| formula | space group | lab value | functional | result |
|---|---|---|---|---|
| Ba3O15Sr2Ti5 | C2/m | - | rVV10 | average volume per atom 12.8 Å³/atom |
| barringerite (diiron phosphide) | - | volume 11.46 Å³/atom (295 K, diffraction) | PBEsol | average volume per atom 10.5 Å³/atom |
| BaHgS2 | Pmc21 | - | B3LYP | formation enthalpy -1.32 eV/atom |
| orthorhombic beryllium silicon nitride | - | - | r²SCANh | computed electronic band gap 6.55 eV |